First-principles data

Q: What does r²SCAN+rVV10 give for NH4In8(PH4)I10 (space group Pm)?
A: The bulk elastic modulus is 15 GPa.

Q: What does r²SCAN+rVV10 give for GaSeSi (space group R-3m)?
A: The theoretical E_gap is 1.13 eV.

Q: What does DFT-r2SCAN give for Hf2MoSn3Ta6 (space group Cccm)?
A: The mass density is 13.90 g cm⁻³, the decomposition energy (negative if stable) is 140 meV/atom, the cohesive energy (E_coh) is 6.39 eV/atom and the density of states at the Fermi level is 1.04 per eV per atom.

Task: estimate the r²SCAN+rVV10 result for the (010) surface of AgSn2Sb3 (space group Cc).
Answer: work function Φ 4.57 eV

Q: What does DFT-r2SCAN give for Cu2Te3V2 (space group P63/mmc)?
A: The rigidity modulus is 30 GPa and the Young's modulus (Y) is 78 GPa.

Task: estimate the r²SCAN+U result for Cu3O2Tl (space group P-3m1).
Answer: bulk elastic modulus 24 GPa

Task: estimate the DFT-r2SCAN result for pyrochlore Lu2O7Sn2 (temperature: 300, grain: 20).
Answer: lattice thermal conductivity κL in the c direction at 300 K from the phonon BTE with the r2SCAN functional 2.30 W m⁻¹ K⁻¹

Q: What does DFT-r2SCAN give for B4Co3Ru (space group Pm)?
A: The magnetic moment is 0.00 Bohr magnetons per atom.

Q: What does DFT-r2SCAN give for the (10-1) surface of As8Be2Ga3InSn2 (space group P2)?
A: The surface energy σ is 0.74 J/m2.

Task: estimate the DFT-r2SCAN result for the (11-28) surface of C2ScW (space group P63/mmc).
Answer: work function Φ 4.05 eV

Q: What does DFT-r2SCAN give for the (10-11) surface of Au5Li3S4 (space group R-3m) (remark: perhaps lowered by a distortion)?
A: The surface energy σ is 0.48 J/m2.

Task: estimate the perturbation theory (r²SCAN) result for chalcopyrite BeGeN2 (temperature: 300, bands: hse06, carriers: holes, doping: 19).
Answer: ε∞ (AMSET input) 4.9

Task: estimate the DFT-r2SCAN result for La2O9W2 (space group P-1).
Answer: mean atomic volume 13.5 A^3/atom
In the lab, La2O9W2 (P-1) shows a volume of 13.37 Å³/atom (293 K, diffraction).

Q: What does r²SCAN+U give for Li5Cu(PO4)2 (space group P21/m)?
A: The magnetic moment is 0.00 Bohr magnetons per atom.

Q: What does DFT-HSE06 give for AlGaS4Zn (space group I-4)?
A: The theoretical Eg^dir is 4.08 eV.

Q: What does HSE06, without spin-orbit coupling give for H4K2Mg (space group I4/mmm) (wavelength: 248, thickness: 2000, diameter: 50, bias: 3, gap: HSE06, bands: semilocal)?
A: The theoretical photodiode Eg is 4.50 eV.

Task: estimate the HSE06, with r²SCAN's spin-orbit correction result for As4Rb5TaTl2 (space group Pnma).
Answer: theoretical photodiode Eg 2.00 eV

Task: estimate the DFT-r2SCAN result for the (110) surface of BeLi2Te2 (space group I-42d).
Answer: VBM depth below vacuum 5.76 eV

Task: estimate the Meep, on r²SCAN result for OsRe2Zr6 (space group Cmcm) (gap: HSE06, wavelength: 365, period: 100, width: 30, height: 170).
Answer: wire-grid PER at 365 nm 46.1 dB and WGP transmission T (λ = 365 nm) 61 %

Task: estimate the DFT-r2SCAN result for Y2O2Te (space group I4/mmm).
Answer: theoretical E_gap 1.43 eV

Task: estimate the r²SCAN+U result for NbVO5 (space group Cc).
Answer: rigidity modulus 32 GPa and Young's modulus (Y) 78 GPa

Q: What does r²SCAN+D4 give for AsGe (space group P-3m1)?
A: The magnetic moment is 0.00 Bohr magnetons per atom.

Task: estimate the r²SCAN+rVV10 result for Ag2AlGaTe4 (space group I-42m).
Answer: rigidity modulus 16 GPa and Young's modulus (Y) 44 GPa

Q: What does r²SCAN+U give for 3R-CuInO2?
A: The mean atomic volume is 13.7 A^3/atom.
Experimentally, it has a volume of 13.60 Å³/atom (diffraction).